According to HSE12s, rhombohedral Ir$_{3}$SnPb$_{2}$ (R32) has a calculated bandgap of 0.00 eV. At the DFT-HSE06 level, tetragonal Al$_{2}$Se$_{5}$ (I4/m) shows a calculated bandgap of 2.36 eV. According to optPBE-vdW, rhombohedral rubidium hydrosulfide (R3m) (on the lattice of CsHS) has a calculated bandgap of 2.75 eV. Experimentally, BN (F-43m) has a band gap of 6.22 eV (zincblende). According to revM11, c-boron nitride has a calculated bandgap of 11.34 eV.